monoclinic NaCuO2 [C2/m] was studied in PBEsol, where its volume equals 11.6 Å³ per atom. When it is measured, the volume is 11.44 Å³/atom (diffraction).
Within r2SCAN, monoclinic Sr3Si2O7 [P21/c] is found to have a volume of 15.3 Å³ per atom.
Al2S3 [I41/amd] was studied in vdW-DF3-opt2, where its volume equals 18.6 Å³ per atom.
Within HSE06, trigonal ordered Rb0.5K0.5TaTeO6 [P312] is found to have a volume of 16.6 Å³ per atom.